First-principles data

cubic Mg<sub>4</sub>GeBr<sub>4</sub> [P-43m]
functional: PET-OMat-S (machine-learned potential)
volume: 30.4 Å³ per atom

ZrTa4W3C8 [R3m], -2.4% biaxial strain in the (0001) plane
functional: PET-MAD-S 1.6 (machine-learned potential)
energy relative to the unstrained cell: 17.71 meV/atom
mean in-plane stress, positive in tension: -9.765 GPa

monoclinic TiMnS<sub>4</sub> [P2<sub>1</sub>/c]
functional: MACE-MPA-0 (machine-learned potential)
bulk modulus: 33 GPa

thortveitite (Sc2Si2O7) [C2/m], +1% biaxial strain in the (001) plane
functional: DFT (PBE)
mean electron effective mass: 2.09 electron masses

L12 CuNi<sub>3</sub>, at 4 GPa
functional: EAM (force field)
remark: without LO-TO splitting
highest zone-center phonon frequency: 323 cm⁻¹

monoclinic SrC<sub>2</sub>
functional: DFT (PBEsol)
remark: without LO-TO splitting
highest zone-center phonon frequency: 1885 cm⁻¹
experiment: SrC2 (I4/mmm): highest zone-centre phonon 1850 cm⁻¹ (powder)

orthorhombic MnFeNi<sub>2</sub> [Pmmm], -1% biaxial strain in the (100) plane
functional: MEAM (force field)
energy relative to the unstrained cell: 2.195 meV/atom
mean in-plane stress, positive in tension: -3.045 GPa

rhombohedral CoPdNi<sub>2</sub> [R3m]
functional: EAM (force field)
lowest optical phonon at the zone centre (negative if imaginary): 75.35 cm⁻¹